{"formula": "CrSi (chromium monosilicide)", "sg": "P213, #198", "case": "(110) biaxial strain, ε = +3%", "xc": "PBEsol", "volume [Å³/atom]": 12, "measured": "unstrained CrSi (P213): volume = 12.33 Å³/atom (diffraction)"}
{"formula": "MnCoZn6", "sg": "Fm-3m, #225", "xc": "r2SCAN", "volume [Å³/atom]": 13}